rSCAN predicts that cubic InNiIrMg [No. 216] has a heat of formation of -0.3 eV per atom. GGA-PBEsol predicts that cubic ZnPtTaLi [No. 216] has a volume of 14 Å³ per atom. PET-OMat-S (machine-learned potential) predicts that tetragonal Li2CN2 [No. 139] (ε_biax = -0.5% in the (001) plane) has a volume of 12 Å³ per atom. In the lab, unstrained Li2CN2 (I4/mmm) shows a volume of 11.78 Å³/atom (diffraction). revTPSS predicts that orthorhombic AlIn4P3As2 [No. 44] has an electron effective mass m* of 0.06 mₑ. GGA-PBEsol predicts that monoclinic Ni8Co2Ir [No. 12] (-2% [010] uniaxial strain) has an electronic DOS in a window of about ±0.4 eV centered on the Fermi energy of 1.363 states/eV per atom, a spin polarisation in the vicinity of the Fermi level of -43.43 %, a max. atomic spin moment ms of 1.733 μ_B, a strain energy of 2.328 meV per atom and a uniaxial normal stress (compression negative) of -3.365 GPa. GGA-PBEsol gives Pd4In3Sn3 [P2/m] a volume of 20 Å³ per atom. PET-MAD-S 1.6 (machine-learned potential) gives rhombohedral In6BAs7 [No. 160] a volume of 26 Å³ per atom. evGW@r2SCAN predicts that triclinic C14H4S12 [No. 2] has a calculated energy gap of 3.1 eV. BLYP predicts that trigonal Nb2SrSe6 [No. 162] has a direction-averaged hole mass mh (harmonic mean) of 0.536 mₑ. GGA-PBEsol predicts that tetragonal InAsS4 [No. 82] has a unit-cell edge length a of 5.706 Å, a unit-cell parameter c of 9.259 Å, a crystallographic density Dx of 3.503 g/cm3 and a mean distance to the closest neighbouring atom of 2.236 Å. r2SCAN+D3(BJ) gives rhombohedral TiHf3Se8 [No. 166] (keeping the Hf3ZrSe8 lattice) a mean distance to the closest neighbouring atom of 2.626 Å and a mean Ti-site bond distance (CN = 6) of 2.599 Å. evGW0@PBEsol predicts that monoclinic Hf2In2O7 [No. 12] has a calculated energy gap of 4.4 eV. DFT-LDA predicts that rhombohedral YCsCl2Br2 [No. 160] has a calculated energy gap of 3.9 eV. GGA-PBEsol gives orthorhombic W5NbAl2 [No. 65] an incompressibility of 240 GPa. HSE06+D3 gives trigonal BiAs5Se6Te3 [No. 156] a volume of 25 Å³ per atom. HSE predicts that RbMg4Sb3 [P4/mmm] (-0.5% uniaxial strain along [001]) has a calculated minimum direct energy gap of 1.577 eV, a direction-averaged hole mass mh (harmonic mean) of 0.534 mₑ, a strain energy of 0.075 meV per atom and a uniaxial normal stress (compression negative) of -0.155 GPa. DFT-LDA predicts that SrMnSb [P4/nmm] (at 4.5 GPa) has a calculated energy gap of 0.0 eV. r²SCAN predicts that orthorhombic HgCd2S2Se [No. 44] has a direction-averaged hole mass mh (harmonic mean) of 0.213 mₑ. MACE-MPA-0 (machine-learned potential) gives tetragonal Pd2USi2 [No. 139] a volume of 17 Å³ per atom. When Pd2USi2 (I4/mmm) is measured, the volume is 17.67 Å³/atom (diffraction). TM predicts that monoclinic TiMg2SiN4 [No. 6] has a volume of 11 Å³ per atom. MACE-MPA-0 (machine-learned potential) gives CdTiVO4 [Cm] a volume of 12 Å³ per atom. PET-OMat-S+D3(BJ) (machine-learned potential) predicts that triclinic C8H5ClP4 [No. 2] has a heat of formation of 0.2 eV per atom. vdW-DF3-opt1 predicts that tetragonal InRu5Hf4 [No. 123] has a volume of 17 Å³ per atom. PBEsol+DMFT predicts that trigonal MnCo [No. 156] (ε_biax = -2.4% in the (10-10) plane) has a highest long-lived on-site d-electron moment in the paramagnetic (PM) phase of 0.521 μ_B, a maximum short-time (τ = 0) d-shell moment of 2.072 μ_B and a quasiparticle mass renormalisation of 1.627.